Computed values

We ran LDA on Ge1 Hf1 O6 Si1 (No. 3) and found that its calculated band-gap energy is 4.06 eV. When a sheet of TaMoSe3Te (-2% biaxial strain in its plane) is calculated with r²SCAN, the calculated band-gap energy is 0.00 eV. We ran AM05 on S1 Sb1 Th1 (No. 129) and found that its calculated band-gap energy is 0.00 eV. We ran HSE06@PBE on In8TeSeS6 (Cm) (-1.5% biaxial strain in the (010) plane) and found that its calculated band-gap energy is 1.79 eV. We ran PBE0 on the tungsten sulfide WS2 (No. 194) (under biaxial strain of -1% in the (0001) plane) and found that its calculated band-gap energy is 2.12 eV. In experiments on unstrained WS2 (2H, P63/mmc), the band gap is 1.4 eV (bulk, indirect). When Rb2AgInCl6 double perovskite is calculated with HSE06@PBE, the calculated band-gap energy is 2.23 eV. We ran HSE06 on SiO2 (Pna21) (+3.6% uniaxial strain along [001]) and found that its calculated band-gap energy is 7.34 eV. As measured, unstrained SiO2 (phase not stated) has a band gap of 9.0 eV (300 K). We ran PBE+D3 on Al6As2PSb3 (P31m) and found that its calculated band-gap energy is 0.25 eV. We ran LDA on a sheet of WNbTe4 (+2% biaxial strain in its plane) and found that its calculated band-gap energy is 0.00 eV. We ran PBE on a sheet of WMoS4 (+1.5% uniaxial strain in its plane, at right angles to a shortest lattice vector) and found that its calculated band-gap energy is 1.76 eV. When As1 B2 N1 (No. 187) is calculated with r2SCAN+rVV10, the calculated band-gap energy is 0.53 eV. When Ga2 Se1 Te1 (No. 160) is calculated with HSEsol, the calculated band-gap energy is 0.86 eV. In the lab, GaTe0.5Se0.5 (alloy, monoclinic, C2/m) shows a band gap of 1.8 eV (nanostructure, photoluminescence).